First-principles data

When SnSb2S2Te2 (space group R3m) is calculated with HSE06, the theoretical Eg (direct) is 0.190 eV. We ran HSE06 on α-quartz GeO2 (space group P3121) (-0.8% uniaxial strain along [1-100]) and found that its theoretical Eg (direct) is 5.528 eV. Measurements on unstrained GeO2 (hexagonal, quartz type, P3121) find a band gap of 6.6 eV. When magnesite (CMgO₃) (space group #167) (at 10 GPa) is calculated with HSE06, the theoretical Eg (direct) is 7.568 eV. We ran HLE17 on Al5P3Sb2 (space group R3m) (-3% biaxial strain in the (10-10) plane) and found that its theoretical Eg (direct) is 0.803 eV. We ran HSE06 on AuO₂Sc (space group #194) (-1% biaxial strain in the (0001) plane) and found that its theoretical Eg (direct) is 2.936 eV. When HfO₆Pb₂Ti (space group #44) (at 8 GPa) is calculated with HISS+SOC, the theoretical Eg (direct) is 3.650 eV. When Ba₄Se₈SiSn (space group #6) is calculated with HISS, the theoretical Eg (direct) is 2.887 eV. We ran HSE06 on GaInLi₂Te₄ (space group #82) and found that its theoretical Eg (direct) is 2.412 eV and its direction-averaged hole mass mh (harmonic mean) is 0.408 m_e. When BeHgZnS3 (space group Imm2) (-1.5% biaxial strain in the (100) plane) is calculated with r2SCAN+D4, the theoretical Eg (direct) is 1.725 eV. We ran LDA on chalcopyrite AlCuSe₂ (+1.5% uniaxial strain along [110]) and found that its theoretical Eg (direct) is 0.980 eV. When unstrained AlCuSe2 (chalcopyrite, I-42d) is measured, the band gap is 2.67 eV. We ran HSE06 on AgZn2InO4 (space group I-42m) (-3% uniaxial strain along [110], other dimensions held) and found that its theoretical Eg (direct) is 1.187 eV, its ΔE vs. the undeformed cell is 6.684 meV atom⁻¹ and its σ (uniaxial, tension positive) is -5.195 GPa. We ran WC on N₂TiZn (space group #122) and found that its theoretical Eg (direct) is 2.504 eV. When BaO₂ (space group #63) (-3.6% uniaxial strain along [010], other dimensions held) is calculated with HSE06, the theoretical Eg (direct) is 4.506 eV. We ran HSE06 on beta-Li₃Sb (+3% biaxial strain in the (001) plane) and found that its theoretical Eg (direct) is 2.854 eV. Measurements on Li3Sb (Fm-3m) find a smallest direct gap of 3.1 eV (film, optical). We ran HSEsol on Al₂AsBP₂ (space group #156) (-1.5% biaxial strain in the (10-10) plane, other dimensions held) and found that its theoretical Eg (direct) is 2.064 eV. When In₂Na₂OSe₃ (space group #5) (on the lattice of Na2Ga2OSe3) is calculated with HISS, the theoretical Eg (direct) is 2.896 eV. When Cs₂I₄InNa (space group #10) is calculated with r2SCAN+SOC, the theoretical Eg (direct) is 3.119 eV. We ran TASK on BeHgTe₃Zn (space group #156) and found that its theoretical Eg (direct) is 1.578 eV. We ran HSE06 on ferroelectric LiO₃Ta and found that its theoretical Eg (direct) is 5.348 eV. As measured, it has a smallest direct gap of 4.9 eV (298 K). We ran sX-LDA on AlBa₂ClO₃ (space group #129) and found that its theoretical Eg (direct) is 4.876 eV. When ScGaAu2O6 (space group P2/m) is calculated with rMS-RPBEl, the theoretical Eg (direct) is 1.293 eV. We ran HSE06 on AsBaISr (space group #160) and found that its theoretical Eg (direct) is 2.123 eV. We ran HSE06 on HgMgTe₄Zn₂ (space group #160) and found that its theoretical Eg (direct) is 1.290 eV. We ran HSE06 on Li₂Se₃Si (space group #9) (on the lattice of Li2SiS3) and found that its theoretical Eg (direct) is 3.266 eV. When C₇Si₆Sn (space group #119) is calculated with rev-vdW-DF2, the theoretical Eg (direct) is 1.119 eV. When Al₂GaInP₄ (space group #8) is calculated with DD-r2SCANH, the theoretical Eg (direct) is 2.714 eV. When AsBeK₂PRb₂ (space group #160) (-1% uniaxial strain along [11-20]) is calculated with r2SCAN0, the theoretical Eg (direct) is 2.426 eV. When OZn (space group #160) (+1.5% uniaxial strain along [0001]) is calculated with HSE06, the theoretical Eg (direct) is 2.410 eV. In experiments on unstrained OZn (P63mc), the band gap is 3.2 eV (300 K). When Be₂CdHgTe₄ (space group #156) is calculated with PBEsol+SOC, the theoretical Eg (direct) is 0.241 eV. When SrCuAgSiSSe3 (space group P1) is calculated with HSE06, the theoretical Eg (direct) is 1.779 eV. When AlBP2 (space group P3m1) (+1.5% uniaxial strain along [1-100], other dimensions held) is calculated with HSE06, the theoretical Eg (direct) is 1.959 eV. We ran r2SCAN on Br₂ClRb₃ (space group #164) (on the lattice of Cs3ClBr2) and found that its theoretical Eg (direct) is 4.575 eV.